DFT results

| Compound | Space group | Case | Theory | Remark | Result | measured |
|---|---|---|---|---|---|---|
| Mn2IrGe | F-43m, #216 | substitutional Sn impurity at the Ge site (SnGe), sublattice concentration 1/8 | PET-OMat-S (machine-learned potential) | - | substitution energy 0.80 eV | - |
| alpha-Ta5Si3 | I4/mcm | Sb substituting for Si (9-fold site), 16.7% Sb | DFT (PBEsol) | - | lattice constant a 6.598 Å; lattice constant c 11.94 Å; mean distance from the doped site to its 9 nearest neighbours 2.715 Å; change in volume per atom 3.897 % | - |
| ordered Sc0.25Ga0.5Al0.25N | P3m1, #156 | neutral Ga vacancy defect (VGa) (site 1 of 2), relative to the pure elements, supercell of 32 atoms | SevenNet-0+D3(BJ) (machine-learned potential) | - | defect formation energy 7.17 eV | - |
| VS2 | P-3m1 | sheet, 2 layers | DFT (PBEsol) | - | density of states within about 0.2 eV of the Fermi level 0.692 states/eV per atom | - |
| GeBiSbSe4 | - | two-dimensional crystal | r2SCAN meta-GGA | - | lattice constant a 4.025 Å; mean distance to the nearest neighbour 2.790 Å; height between the outermost atoms 10.69 Å; mean distance from Sb to its 6 nearest neighbours 2.892 Å | - |
| Ga2AsN | P-4m2 | - | DFT (PBE) | - | energy of mixing from GaN and GaAs in the F-43m structure 318 meV/atom | - |
| SnSi2Ge3 | Imm2, #44 | (010)-oriented surface, slab thickness 12.0 Å, H-passivated | DFT-LDA | - | surface energy relative to the bulk and H2 molecules 0.201 J/m² | - |
| Ge | - | - | DFT (PBEsol) | - | lattice constant a 5.689 Å; density 5.241 g/cm³; mean distance to the nearest neighbour 2.463 Å; mean distance from Ge to its 4 nearest neighbours 2.463 Å | a = 5.66 Å, density = 5.327 g/cm³ (298 K, given as specific gravity) |
| scrutinyite-type SnO2 | - | (001)-oriented surface, thickness t = 5.3 Å | r2SCAN meta-GGA | - | surface energy 1.58 J/m2 | - |
| galena (PbS) | Fm-3m, #225 | - | HSE06 hybrid DFT | - | calculated smallest direct gap 0.984 eV | smallest direct gap = 0.41 eV (rocksalt, 300 K) |
| MnCoPdNi | Pmm2, #25 | (110)-oriented surface, thickness t = 4.2 Å | revPBE | - | calculated band gap 0.00 eV | - |
| Hf2SSe3 | P-3m1 | sheet, 1 layer | r2SCAN+D3(BJ) | - | electron affinity 5.00 eV | - |
| alpha-As2Se3 | - | - | r2SCAN+D3(BJ) | - | energy of formation -0.13 eV/atom | formation enthalpy = -0.1785 eV/atom (powder, 298.15 K, fluorine combustion calorimetry) |
| orthorhombic PtSi | Pnma, #62 | (010)-oriented surface, thickness t = 7.2 Å | DFT-LDA | - | density of states within about 0.4 eV of the Fermi level 0.390 states/eV per atom | - |
| rock-salt HfC | Fm-3m | - | r2SCAN meta-GGA | - | lattice constant a 4.640 Å; density 12.66 g/cm³; mean distance to the nearest neighbour 2.320 Å; mean distance from Hf to its 6 nearest neighbours 2.320 Å | a = 4.636 Å (X-ray diffraction), density = 12.7 g/cm³ (ceramic, 298 K) |
| TaVC | P3m1 | - | DFT (PBEsol) | - | energy of formation -0.54 eV/atom | - |
| cubic AlN | F-43m, #216 | substitutional Se impurity at the N site (SeN), sublattice concentration 1/27 | r2SCAN meta-GGA | doubtful | net spin moment of the cell 0.407 μB; largest spin moment on one atom 0.002 μB | - |
| Ta2NbN3 | P-6, #174 | substitutional Zr impurity at the Ta site (ZrTa) (3-fold site), 16.7% Zr-doped | rev-vdW-DF2 | - | density of states within about 0.4 eV of the Fermi level 0.118 states/eV per atom | - |
| ZrSi5N8 | I-4 | neutral N interstitial, 28-atom cell | AM05 | - | calculated widest gap near the Fermi level 1.670 eV; calculated gap between filled and empty levels 0.121 eV | - |
| B2PN | P-4m2, #115 | - | HSE06@PBE | - | calculated widest gap near the Fermi level 1.364 eV; calculated gap between filled and empty levels 1.364 eV | - |
| HfZrCN | R3m | neutral N vacancy, 28-atom cell, from the pure elements | PET-OMAD-S (machine-learned potential) | - | defect formation energy 3.67 eV | - |
| Fe2Ni3Al5 | C2/m, #12 | (010)-oriented surface, thickness t = 7.9 Å | DFT (PBEsol) | doubtful | work function 4.90 eV | - |
| YNiC2 | Amm2, #38 | (010)-oriented surface, thickness t = 4.5 Å | r2SCAN meta-GGA | - | calculated band gap 0.00 eV | - |
| ZnCdS2 | P-4m2 | - | SCAN | - | calculated band gap 1.74 eV | - |
| ordered Si0.5Ge1.5CO2 | C2, #5 | - | optB88-vdW | doubtful: it includes the strain energy of another functional's geometry | energy of formation -0.89 eV/atom | - |
| Ni2Ge3 | P-3m1, #164 | (10-10)-oriented surface, thickness t = 3.5 Å | WC | doubtful: it includes the strain energy of another functional's geometry | surface energy 1.49 J/m2 | - |
| Hf3ZrC2N2 | Pmm2 | neutral Hf vacancy (site 3 of 3), 32-atom cell | r2SCAN meta-GGA | - | mean outward shift of the defect site's first shell of neighbours 0.124 Å; largest shift of a host atom 0.138 Å | - |
| Zn2SSe | Cm | (010) surface, 5.8 Å film | DFT (PBEsol) | - | ionization energy 6.01 eV | - |
| Y2Sc2AlN5 | R3m, #160 | substitutional Ba impurity at the Y site (BaY) (site 1 of 2), sublattice concentration 1/6 | DFT (PBEsol) | - | mean distance from the doped site to its 6 nearest neighbours 2.951 Å; change in volume per atom 9.050 % | - |
| Ba3PbTi4O12 | I4mm, #107 | - | DFT (PBE) | - | energy of mixing from PbTiO3 and BaTiO3 in the P4mm structure 2.016 meV/atom | - |
| ordered Cs0.25K0.25Rb0.5I0.5Br0.5 | I-4m2, #119 | - | DFT (PBE) | - | mean electron mass 0.38 m_e | - |
| Sc4In2AlGaN8 | Fmm2 | - | rev-vdW-DF2 | doubtful: it includes the strain energy of another functional's geometry | energy of mixing from Sc2InAlN4 and Sc2InGaN4 in the Pmm2 structure -2.014 meV/atom | - |